DFT results

[PBE+U] CoCsNaO2 (space group Cccm, #66): net moment = 0.00 μB per atom
[rVV10] C2GePb2 (space group R3m, #160): energy of formation = 0.95 eV per atom
[HSE06@PBE] Cs2LiLaCl6 (space group I4/mmm) (remark: doubtful: the result may have an error that comes from the set-up or the analysis): calculated band gap = 8.28 eV
[PBE] SnGeSb4Se8 (space group Cm) (remark: doubtful: it includes the strain energy of another functional's geometry): energy of formation = -0.20 eV per atom
[HSE06] 1T-HfSe2 (space group P-3m1): calculated smallest direct gap = 2.167 eV [experiment: smallest direct gap 2.02 eV (1T, reflectivity)]
[rev-vdW-DF2] C4PbSi4Sn (space group P3m1, #156): density of states within about 0.2 eV of the Fermi level = 0.185 states/eV per atom
[LDA] CrTaO2S2 (space group Cmmm), on the lattice of CrVO2S2: net moment = 0.45 μB per atom
[PBEsol] GeSi3TaTi3 (space group Pm, #6), +3.6% shear deformation between [100] and [010]: mean distance to the nearest neighbour = 2.574 Å, shortest distance from Ta to its first shell of neighbours = 2.576 Å, longest distance from Ta to its first shell of neighbours = 2.945 Å
[PBE] anti-CdCl2-type dicesium oxide: mean electron mass = 0.36 electron masses
[HSE06@PBE] wurtzite lithium fluoride (space group P6_3mc, #186): calculated smallest direct gap = 9.870 eV [experiment: LiF (Fm-3m): band gap 13.6 eV (direct)]
[PET-OMAD-S (machine-learned potential)] N2RuW (space group R-3m, #166): volume = 9.7 Å³ per atom
[r²SCAN] N7Sc4Y3 (space group Cm, #8), (001) biaxial strain, ε_∥ = -3%, ε_⊥ = 0: energy relative to the unstrained cell = 37.59 meV/atom, mean in-plane stress, positive in tension = -16.25 GPa
[PBEsol] ClLiO6Pt (space group P312, #149): calculated smallest direct gap = 1.158 eV
[PET-OMAD-S (machine-learned potential)] Mo2Pd3 (space group Cmcm, #63): volume = 14.7 Å³ per atom
[PBEsol] ordered ZnSe0.5Te0.5 (space group P2, #3), under biaxial strain of +2.4% in the (100) plane: energy relative to the unstrained cell = 8.536 meV/atom, mean in-plane stress, positive in tension = 2.442 GPa
[GLLB-SC] S4SnZr, 2D form: hole mass (harmonic mean over directions) = 0.408 m_e
[PBE] Cd2AlO4 (space group Fd-3m): volume = 12.8 Å³ per atom
[LAK] cubic tantalum(IV) carbide: bulk modulus = 331 GPa [experiment: bulk modulus 330 GPa]
[r²SCAN] CuF6Na2Sc (space group Fm-3m, #225): volume = 14.1 Å³ per atom
[PBE+D3] ordered In0.5Ga0.5Se (space group R3m, #160) (remark: without LO-TO splitting): top optical phonon = 265 cm⁻¹
[GFN1-xTB (tight binding)] PbSi2N4 (space group Pm): volume = 12.7 Å³ per atom
[LDA] indium sesquitelluride, 2D form, in-plane ε_xx = ε_yy = +2.25% (remark: doubtful): density of states within about 0.2 eV of the Fermi level = 0.447 states/eV per atom
[PBE] BCr2FeNb3 (space group Fd-3m, #227): lattice constant a = 11.62 Å
[LDA] HfVNb2N4 (space group P2/m): volume = 10.1 Å³ per atom
[PBE] HfO4W (space group Cmmm, #65), with the lattice vectors of WTiO4: density of states within about 0.2 eV of the Fermi level = 0.572 states/eV per atom
[PBE] LaTiO2S (space group P4/mmm): energy of formation = -2.50 eV per atom
[PET-OMat-S (machine-learned potential)] NiCuZn2 (space group Pmmm): bulk modulus = 129 GPa
[r²SCAN] Al4CuRh (space group P4/mmm, #123), pressure: 10 GPa: lattice constant a = 4.118 Å, lattice constant c = 5.387 Å, density = 4.988 g/cm³, mean distance to the nearest neighbour = 2.457 Å, shortest distance from Rh to its first shell of neighbours = 2.466 Å, longest distance from Rh to its first shell of neighbours = 2.693 Å
[rev-vdW-DF2] CrS2Se2Ta (space group P3m1, #156), under biaxial strain of +0.75% in the (0001) plane: density of states within about 0.2 eV of the Fermi level = 0.543 states/eV per atom, energy relative to the unstrained cell = 1.403 meV/atom, mean in-plane stress, positive in tension = 1.602 GPa
[revPBE] hcp elemental rhodium, uniaxially strained by -1% along [0001]: density of states within about 0.2 eV of the Fermi level = 1.743 states/eV per atom
[rev-vdW-DF2] PtReSe4 (space group P3m1, #156), pressure: 3 GPa: lattice constant a = 3.583 Å, lattice constant c = 10.97 Å, density = 9.489 g/cm³, mean distance to the nearest neighbour = 2.519 Å, shortest distance from Re to its first shell of neighbours = 2.541 Å, longest distance from Re to its first shell of neighbours = 2.544 Å
[PET-MAD-S 1.6 (machine-learned potential)] NaZrAl4 (space group Pm): volume = 19.1 Å³ per atom